compound	symmetry	case	theory	remark	result	experimental value
Au$_2$TlSb	P$\bar{6}$m2, No. 187	spin-orbit: if heavy	Eliashberg theory (on r2SCAN's linear response, with PBEsol's spin-orbit correction)	-	superconducting transition temperature from isotropic Eliashberg theory 1.4 K; T$_c$ (anisotropic Eliashberg, r2SCAN, any SOC correction included) 1.5 K; λ$_e$-ph 0.66; Allen-Dynes logarithmic average frequency ω$_{ln}$ (r2SCAN, any SOC correction included) 6.0 meV; r2SCAN electronic specific heat coefficient γ, including any spin-orbit correction 6.01 mJ/(mol K²); defect-free London length λ$_L$ calculated with r2SCAN, including the spin-orbit correction if any 42 nm	-
CdAl$_2$SiP$_4$	I$\bar{4}$2m, No. 121	-	r2SCAN+rVV10	-	density ρ 3.19 g/cm3; formation energy with respect to competing phases 2 meV per atom; cohesion energy 3.98 eV per atom	-
Mg2TaON2	P63/mmc	-	r2SCAN meta-GGA	-	B$_0$ 215 GPa	-
SnGe$_2$Si	I$\bar{4}$2d, No. 122	-	Boltzmann equation in the hybrid HSE06	-	coherence (tunnelling) conductivity normalised to total κ$_L$ at room temperature (HSE06 + BTE) 1.00 %; κ$_{ph}$ anisotropy ratio (max/min, 300 K, HSE06-BTE) 1.16; lowest directional lattice thermal conductivity at room temperature from the Boltzmann transport equation with HSE06 27.20 W/(m K); HSE06-BTE average phonon linewidth normalized by frequency at room temperature 0.20 %; average lattice thermal conductivity at room temperature (HSE06) 30.0 W/(m K)	-
Ag$_3$Au$_3$Ge$_{10}$P$_{12}$	C2, No. 5	-	r2SCAN+rVV10	-	volume per atom 19.4 Å³ per atom	-
DyScHfRu$_3$	P4mm, No. 99	-	DFT (PBEsol)	4f moments left out	magnetic moment 0.00 μB per atom	-
MgBe2H6	P-31m	-	r2SCAN meta-GGA	-	magnetic moment 0.00 μB per atom	-
rhombohedral Sb$_2$Se$_3$	R$\bar{3}$m, No. 166	-	r2SCAN+rVV10	-	B$_0$ 36 GPa	Sb2Se3 (Pnma): bulk modulus = 30 GPa (powder, pressure-volume equation of state)
Cs$_8$Cd$_9$Te$_{15}$	Cm, No. 8	-	r2SCAN+rVV10	-	B$_0$ 18 GPa	-
Tc5BeSi2	I4/mcm	-	r2SCAN meta-GGA	-	volume per atom 12.8 Å³ per atom	-